First-principles data

Hf2TlN (R3m)
functional: GGA-PBEsol
density of states within about 0.2 eV of the Fermi level: 0.382 states/eV per atom
mean Fermi velocity: 4.411 10⁵ m/s

rhombohedral Fe2Sb3 (R-3c)
functional: GGA-PBEsol
remark: without LO-TO splitting
highest zone-center phonon frequency: 278 cm-1

trigonal HfSn2PtS8 (P3m1)
functional: HSE
calculated smallest direct gap: 2.346 eV
median energy of the optical transitions: 5.595 eV

tetragonal Ta3Ag2 (I4/mmm)
functional: MACE-MPA-0 (machine-learned potential)
elastic constant C44: 67.80 GPa
Poisson's ratio (Hill average): 0.354
longitudinal speed of sound in a polycrystal: 3.490 km/s
transverse speed of sound in a polycrystal: 1.659 km/s
elastic Debye temperature: 212.2 K

orthorhombic MnSe (Cmcm), on the lattice of TiSe
functional: DFT-LDA
net magnetic moment: 1.93 μB/atom

Ba2BiTaO6 (C2/m), +0.75% uniaxial strain along [001]
functional: GGA-PBEsol
calculated band gap: 2.30 eV
lab value: Ba2BiTaO6 (R-3): band gap = 3.2 eV (film, 40 nm, optical absorption)

Sr3PbO4 (Pm-3m), on the lattice of Sr3CaO4
functional: MACE-MPA-0 (machine-learned potential)
longitudinal speed of sound in a polycrystal: 5.186 km/s
transverse speed of sound in a polycrystal: 2.876 km/s
elastic Debye temperature: 372.6 K

monoclinic IrSbS (P21/c)
functional: PET-MAD-S 1.6 (machine-learned potential)
shear modulus (Hill average): 82.26 GPa
Young's modulus (Hill average): 203.4 GPa
Poisson's ratio (Hill average): 0.236
longitudinal speed of sound in a polycrystal: 4.913 km/s
transverse speed of sound in a polycrystal: 2.886 km/s
elastic Debye temperature: 354.5 K

monoclinic KAuCl4 (P21/c)
functional: GGA-PBEsol
volume: 27.9 Å³/atom
lab value: volume = 27.61 Å³/atom (diffraction)

monoclinic Ga2AlPTe3 (Cm), on the lattice of Ga2AlPSe3
functional: DFT-LDA
density of states within about 0.2 eV of the Fermi level: 0.081 states/eV per atom

monoclinic ZrTaSn2S8 (P2/m), +1.2% biaxial strain in the (100) plane
functional: r²SCAN+D3(BJ)
longest distance from Ta to its first shell of neighbours: 2.497 Å
strain normal to the (100) plane: -1.105 %

monoclinic AuAg2Sb4 (C2/m)
functional: GGA-PBEsol
bulk modulus: 76 GPa

monoclinic SnPt2MoTe8 (P2/m)
functional: vdW-DF3-opt2
remark: doubtful: it includes the strain energy of another functional's geometry
formation energy: -0.14 eV/atom

orthorhombic Rh5Ag (Cmmm)
functional: SevenNet-0 (machine-learned potential)
shear modulus (Hill average): 55.67 GPa
Young's modulus (Hill average): 154.7 GPa
Poisson's ratio (Hill average): 0.390
longitudinal speed of sound in a polycrystal: 5.119 km/s
transverse speed of sound in a polycrystal: 2.176 km/s
elastic Debye temperature: 299.3 K

rhombohedral Ca4As2ClI (R3m), R3m order with 10% unlike pairs
functional: GGA-PBEsol
volume: 27.6 Å³/atom

orthorhombic HfTe3Se (Ama2)
functional: r²SCAN
bulk modulus: 32 GPa